Simulation summary

Task: estimate the vdW-DF-C09 result for the (0001) surface of Ca2IrZn6 in P-3m1 (6.0 Å film).
Answer: calculated E_gap 0.00 eV

Q: What does mBEEF give for the Te_i^{0} defect in Pt5S4Se3Te3 in P3m1, No. 156 (45-atom cell, from the pure elements) (remark: doubtful: it includes the strain energy of another functional's geometry)?
A: The defect formation energy is 2.00 eV.

Task: estimate the TPSS result for InGaP2 in P4/mmm (remark: doubtful: it includes the strain energy of another functional's geometry).
Answer: formation energy referenced to the Fm-3m phases of InP and GaP 50.47 meV atom⁻¹

Q: What does SOGGA give for the Ga_Zn defect in ZnIr9V2 in P4/mmm, No. 123 (1 in 4)?
A: The density of states within about 0.4 eV of the Fermi energy is 0.748 states/eV per atom.

Task: estimate the r²SCAN+rVV10 result for MnMoAs(110) in F-43m, No. 216 (7.9 Å film).
Answer: E_vac − E_F 4.41 eV

Task: estimate the vdW-DF result for the Va_Li^{0} defect (next to 8 Li) in TlLi3 in Fm-3m, No. 225 (32-atom cell, Li-rich) (remark: doubtful: it includes the strain energy of another functional's geometry).
Answer: defect formation energy 0.67 eV

Q: What does DFT-r2SCAN give for SnZnBa2 in Fm-3m, No. 225?
A: The lattice parameter along the a axis is 8.385 Å.

Q: What does rVV10 give for the P_Se defect (site 1 of 3) in W2Nb2S5Se3 in P1, No. 1 (1 in 6)?
A: The substitution energy is 1.17 eV.

Q: What does DFT-r2SCAN give for Rh8W(100) in I4/mmm, No. 139 (8.1 Å film)?
A: The density of states within about 0.2 eV of the Fermi energy is 1.108 states/eV per atom.

Q: What does DFT-r2SCAN give for Ga6AsP4Sb in P1?
A: The V/N is 22.1 Å^3/atom.

Task: estimate the DFT (LDA) result for the Va_Cd^{0} defect in SnAl2CdO6 in R3, No. 146 (40-atom cell, from the pure elements) (remark: doubtful: it includes the strain energy of another functional's geometry).
Answer: defect formation energy 5.52 eV

Q: What does SOGGA give for the (11-20) surface of Zr2NbCN2 in P-3m1 (9.6 Å film)?
A: The E_vac − E_F is 2.98 eV.

Q: What does DFT-PBEsol give for the Mn_Ti defect (site 2 of 2) in GaTi8C4 in C2/m, No. 12 (1 in 16) (remark: doubtful: it relaxed to a cell whose proportions differ from the given one's by over 8%)?
A: The density of states within about 0.4 eV of the Fermi energy is 0.623 states/eV per atom.

Task: estimate the DFT-PBEsol result for Cu3Pt3Ti2(10-10) in R32, No. 155 (6.1 Å film).
Answer: surface formation energy 2.08 J m-2

Task: estimate the DD-RSH-CAM result for ordered Cd0.8Zn0.2S in I-4, No. 82.
Answer: calculated largest eigenvalue gap in the neighborhood of the Fermi level 2.640 eV and calculated ε(lowest unoccupied) − ε(highest occupied) 2.640 eV

Q: What does PBEsol+SOC give for Mn substituting for Cd in wurtzite CdSe in P63mc (1 in 18)?
A: The net μ_spin per cell is 5 Bohr magnetons, the maximum atom-resolved spin moment is 4.243 Bohr magnetons and the largest single-atom μ_orb (magnitude) is 0.013 Bohr magnetons.

Q: What does DFT-HSE06 give for the Va_Pd^{0} defect in Sn2Pd in Fm-3m, No. 225 (24-atom cell) (remark: doubtful)?
A: The density of states within about 0.4 eV of the Fermi energy is 0.315 states/eV per atom.

Task: estimate the DFT-r2SCAN result for the Va_Ge^{0} defect in Ga3Ba4Ge in Pmm2, No. 25 (32-atom cell).
Answer: largest atomic shift in the host crystal 0.154 Å

Task: estimate the DFT-HSE06 result for Ge substituting for In (site 1 of 3) in IrIn6 in P4/mmm (1 in 24) (remark: doubtful).
Answer: substitution energy 0.33 eV

Q: What does DFT-HSE06 give for the (11-20) surface of Sr2PdCuAs2 in P-6m2 (4.2 Å film) (remark: doubtful)?
A: The density of states within about 0.2 eV of the Fermi energy is 0.441 states/eV per atom.

Q: What does DFT-r2SCAN give for the Hf_Ti defect in ilmenite-type nickel titanate (1 in 8) (remark: not the ground state; doubtful)?
A: The substitution energy is -0.62 eV.

Q: What does r²SCAN+D3(BJ) give for PdBaCl4 in Pbcn, No. 60?
A: The V/N is 26.7 Å^3/atom.
Measurements on it find a volume of 27.02 Å³/atom (diffraction).

Q: What does DFT-r2SCAN give for Ag2Au3(110) in P4/m, No. 83 (9.0 Å film)?
A: The surface formation energy is 1.15 J m-2.

Q: What does HSE12s+SOC give for InZnPt(110) in F-43m, No. 216 (8.7 Å film) (remark: doubtful: the k-mesh, or the interpolation on it, may be too coarse)?
A: The density of states within about 0.2 eV of the Fermi energy is 0.400 states/eV per atom.

Q: What does HSEsol give for a (010) film of FrLi2As (about 14 Å thick (on the ordered crystal's own axes), with Na for the outermost Li)?
A: The calculated E_g (direct) is 0.590 eV.

Q: What does DFT-HSE06 give for the Va_Mg^{0} defect in ordered Mg0.25Hg0.75Te in Pmn2_1, No. 31 (32-atom cell, from the pure elements) (remark: doubtful: it includes the strain energy of another functional's geometry)?
A: The defect formation energy is 3.80 eV.

Q: What does DFT-HSE06 give for the Pb_Li defect in CdLiPSe4 in I-4, No. 82 (1 in 5) (remark: doubtful: it includes the strain energy of another functional's geometry)?
A: The substitution energy is 3.47 eV.

Task: estimate the DFT-HSE06 result for Co3Ir(11-20) in P-6m2, No. 187 (6.4 Å film).
Answer: calculated E_gap 0.00 eV

Task: estimate the PET-OMat-S (machine-learned potential) result for the Mo_W defect in VTi2WC4 in P-1, No. 2 (1 in 4).
Answer: substitution energy -0.04 eV

Task: estimate the DFT-HSE06 result for SnInBa2As in P2_1/m, No. 11.
Answer: calculated E_gap 0.38 eV

Q: What does DFT-PBEsol give for the Ge_Sc^{0} defect in ScGe3 in Cmcm, No. 63 (32-atom cell)?
A: The density of states within about 0.4 eV of the Fermi energy is 0.367 states/eV per atom.

Q: What does DFT-HSE06 give for Mg2Zn4S3Se3 in Pm?
A: The lattice parameter along the a axis is 6.921 Å, the b-axis lattice constant is 3.994 Å and the cell parameter along the c axis is 9.760 Å.